Ag2HgSiTeSe3 (Pmn2_1, no. 31) was studied in r2SCANh+SOC, where its formation energy referenced to the Pmn21 phases of Ag2HgSiTe4 and Ag2HgSiSe4 equals 15.43 meV per atom.
Within DFT-PBEsol, AlZr2Au3 (P4/mmm, no. 123) (on the lattice of MgZr2Au3) is found to have a bulk resistivity at room temperature of 21.2 uOhm cm.
Within DFT-HSE06, Ba2ZrGeO6 (Fm-3m, no. 225) (on the lattice of Ba2ZrSnO6) is found to have a calculated band-gap energy of 4.60 eV.
Within DFT-PBEsol, Ca2RuIrGaSi (Pmm2, no. 25) is found to have a volume per atom of 20.2 A^3/atom.
Within DFT-PBEsol, NaCd2GaO4 (I-42m, no. 121) is found to have an average electron effective mass of 0.19 m_0.
Within DFT (LDA), K2PBr5 (C2, no. 5) (remark: doubtful) is found to have an average electron effective mass of 0.85 m_0.
Be3Zn2Te5 (R3m, no. 160) was studied in DFT-PBEsol, where its static dielectric constant equals 9.7.
Within DFT-r2SCAN, HfTiCN (Pmn21) is found to have a density of 9.080 g/cm3, a mean nearest-neighbour distance of 2.218 Å, a length of lattice vector a of 3.136 Å, a b of 5.423 Å, a c-axis length of 5.429 Å and an average distance from the Ti site to its 6 nearest neighbors of 2.256 Å.
Within rVV10, PdGeS4 (P2/m, no. 10) (on the lattice of PdGeSe4) (remark: without LO-TO splitting) is found to have a highest-frequency Γ mode without LO–TO splitting of 301 cm^-1.
NiZnSn2O6 (R3) was studied in DFT-PBEsol (remark: without LO-TO splitting), where its highest-frequency Γ mode without LO–TO splitting equals 589 cm^-1.
KAgO2 (C2/c, no. 15) (+1.5% biaxial strain in the (001) plane, other dimensions held) was studied in TASK, where its calculated band-gap energy equals 1.70 eV.
Within PET-OMAD-S (machine-learned potential), GaAl5P3Sb3 (Pmm2, no. 25) is found to have an elastic Debye temperature θ_D of 334.2 K.
MoRhAl (I4mm, no. 107) was studied in DFT-r2SCAN, where its enthalpy of formation equals -0.52 eV per atom.
MgHfIrAl (F-43m, no. 216) was studied in DFT-PBEsol, where its electronic DOS in a window of about ±0.2 eV centered on the Fermi energy equals 0.210 states/eV per atom, its average Fermi velocity equals 3.132 10⁵ m/s, its VRH shear modulus G equals 52.66 GPa, its VRH Young's modulus equals 140.6 GPa, its C11 equals 166.5 GPa and its C12 equals 130.2 GPa.
Au3TaSe4 (P-43m, no. 215) was studied in DFT-PBEsol (remark: doubtful: two programs disagree under PBEsol), where its coefficient of linear expansion at 300 K averaged over the three principal axes equals 8.479 ×10⁻⁶ K⁻¹ and its Grüneisen parameter at 300 K equals 0.610.
niobium monosulfide (I4_1md, no. 109) was studied in HSE03, where its volume per atom equals 15.3 A^3/atom. In the lab, NbS (P-6m2) shows a volume of 15.55 Å³/atom (diffraction).
Within DFT-r2SCAN, ordered Hg0.8Cd0.2Se0.4Te0.6 (Imm2, no. 44) is found to have a minimum optical phonon frequency ω_min at the Γ point (imaginary modes negative) of 11.47 cm^-1.
KSnH (Ama2, no. 40) (-2% biaxial strain in the (001) plane) was studied in DFT-r2SCAN, where its minimum optical phonon frequency ω_min at the Γ point (imaginary modes negative) equals 19.10 cm^-1.
ordered Hf0.5Zr0.5O2 (Pmmn, no. 59) (2 + 2 superlattice) was studied in DFT-r2SCAN, where its density equals 8.249 g/cm3, its mean nearest-neighbour distance equals 2.067 Å, its length of lattice vector a equals 3.589 Å, its b equals 3.589 Å, its c-axis length equals 10.43 Å and its average distance d_avg from Hf to the 4 nearest atoms equals 2.063 Å.
rubidium hydrosulfide (Cmcm, no. 63) (-2% biaxial strain in the (001) plane) was studied in DFT-PBEsol, where its strain energy equals 1.415 meV per atom and its ⟨σ_∥⟩ (tension positive) equals -0.467 GPa.
AlB2N3 (P3m1, no. 156) was studied in PBEsol+D3, where its volume per atom equals 7.4 A^3/atom.
Within SCAN, Ti4C2GeCd (P-6m2, no. 187) is found to have an electronic DOS in a window of about ±0.2 eV centered on the Fermi energy of 0.388 states/eV per atom.
Within DFT-HSE06, TaPd2In (P4/mmm) is found to have a calculated band-gap energy of 0.00 eV.
Within DFT-PBEsol, ordered PbS0.2Se0.6Te0.2 (I4mm, no. 107) (-0.75% uniaxial strain along [001]) is found to have a minimum optical phonon frequency ω_min at the Γ point (imaginary modes negative) of -39.41 cm^-1.
Within DFT-PBEsol, Ag2CuSbSe4 (I-42m) is found to have a bulk modulus of 60 GPa.
B3N2Sb (P3m1, no. 156) was studied in BEEF-vdW, where its enthalpy of formation equals 0.20 eV per atom.
Within DFT-PBEsol, Ba2AgAs (R-3m) is found to have a C13 of 17.82 GPa, a C33 of 25.53 GPa, a C44 of 16.56 GPa, a Hill-averaged Poisson ratio of 0.281, a longitudinal wave velocity of the polycrystalline aggregate of 2.786 km/s and a transverse sound velocity v_t of the polycrystalline aggregate of 1.539 km/s.
ordered MgSi0.5Ge0.5As2 (I-4, no. 82) was studied in DFT-r2SCAN, where its density equals 3.884 g/cm3, its mean nearest-neighbour distance equals 2.433 Å, its length of lattice vector a equals 5.934 Å, its c-axis length equals 10.90 Å, its average distance d_avg from Si to the 4 nearest atoms equals 2.359 Å and its average distance d_avg from Ge to the 4 nearest atoms equals 2.441 Å.
IrGe2 (Pnnm, no. 58) was studied in DFT (LDA), where its volume per atom equals 16.8 A^3/atom.
Within SevenNet-l3i5 (machine-learned potential), MoRh2 (Cmcm) is found to have a VRH shear modulus G of 69.08 GPa, a VRH Young's modulus of 190.0 GPa, a Hill-averaged Poisson ratio of 0.375, a longitudinal wave velocity of the polycrystalline aggregate of 5.546 km/s, a transverse sound velocity v_t of the polycrystalline aggregate of 2.478 km/s and an elastic Debye temperature θ_D of 338.6 K.
Within DFT-PBEsol, ordered Mo0.5W0.5O3 (P-1, no. 2) is found to have an enthalpy of formation of -2.09 eV per atom.
MgAg2SnSe4 (I-42m, no. 121) (+1% biaxial strain in the (100) plane) was studied in rMS-RPBEl, where its volume per atom equals 28.2 A^3/atom.